## TiSi2S4Cl3 [Imma]
r2SCAN+rVV10 results
volume per atom: 25 Å^3/atom

## AuO2Rb [Cmcm]
HSE06 results
volume per atom: 22 Å^3/atom
experimental value: volume = 20.89 Å³/atom (diffraction)

## Zn(OH)2·H2O [P21]
r2SCAN+rVV10 results
volume per atom: 7 Å^3/atom

## Ti3GaB2 [P2/m]
PBE results
volume per atom: 13 Å^3/atom